Simulation summary

Experimentally, ScBiO3 (C2) at ambient pressure has a volume of 13.73 Å³/atom (diffraction). Within PET-OMat-S (machine-learned potential), ScBiO3 [P63/mmc] (at 9 GPa) is found to have a volume of 14.7 Å³ per atom.